Crystal, Symmetry, System, Functional, Result, lab value
Ta2NbRe4, C2/m, -, MACE-MPA-0 (machine-learned potential), cell volume per atom 16.1 Å3/atom, -
Mg3SnSe4, I-42m, -, HSE06, theoretical bandgap energy 1.66 eV, -
inverse Heusler Fe2CoSi, F-43m, +3% biaxial strain in the (001) plane, GAM, theoretical bandgap energy 0.00 eV, -
Sn4Ge3Si3, "Imm2, #44", -4.5% biaxial strain in the (001) plane, MS2, cell volume per atom 25.0 Å3/atom, -
15R-zinc monosulfide, "R3m, #160", +4.5% biaxial strain in the (0001) plane, TPSS, electron effective mass m* 0.17 mₑ, unstrained ZnS (F-43m): electron mass = 0.2 m_e (infrared cyclotron resonance in pulsed fields)
CsKGe2H6, Pm, -, PBEsol, cell volume per atom 18.4 Å3/atom, -
Tl2GeSe3, "P-1, #2", -, PBEsol, electron effective mass m* 0.31 mₑ, -
Ti2Mo2N3, "I4/mmm, #139", -, SOGGA, E_form -1.27 eV/atom, -